Simulation summary

compound, symmetry, system, measured, functional, remark, calculated band gap [eV]
TaSnPt2S8, P2/m, on the lattice of TaSnPt2Se8, -, vdW-DF-C09, -, 0.00
Li1 Pt3, Pm-3m, -, -, rVV10, -, 0.00
Mg1 O8 W2 Zn1, P2, -, -, mBJ, -, 4.14
Ir1 Pt1 W2, Pmm2, -, -, rSCAN, -, 0.00
ε-Bi2O3, Pccn, -, "Bi2O3 (phase not stated): band gap 2.8 eV (300 K, direct)", HSE03, -, 3.04
La2 Mg1 O4, I4/mmm, +0.8% biaxial strain in the (001) plane, -, HSE06@PBE, -, 4.24
Al2 Se3, R3, +2.25% biaxial strain in the (0001) plane, "unstrained Al2 Se3 (wurtzite, P63mc): band gap 3.1 eV (298 K)", PBE0@PBE, -, 2.42
Ga1 P1 Se4, I-4, -, -, revPBE+D3(BJ), doubtful: it relaxed to a cell whose proportions differ from the given one's by over 8%, 1.03
cubic perovskite SrZrO3, -, -, -, LDA, -, 3.26
Ga1 In1 O4 Zn1, R3m, +0.8% biaxial strain in the (0001) plane, "unstrained Ga1 In1 O4 Zn1 (R-3m): band gap 3.27 eV (powder, optical gap)", HSEsol, -, 2.67
Co2 Ga1 Li1 O4, C2/m, "+3% biaxial strain in the (001) plane, other dimensions held", -, PBE, doubtful: so small a gap may close between the k-points, 0.03
Hf2 Ta1 Y1, Pmm2, -0.8% biaxial strain in the (001) plane, -, PBE, -, 0.00
Mo1 S4 W1, -, "sheet, +2.25% biaxial strain in its plane", -, PBEsol, -, 1.39
Co6 Mo1 W1, P-6m2, +5.4% shear strain between [1-100] and [0001], -, PBEsol, -, 0.00
Ca1 Sr1, Pmma, -, -, LDA, -, 0.00
Si2N2O, Cmc21, -, -, PBEsol, -, 5.24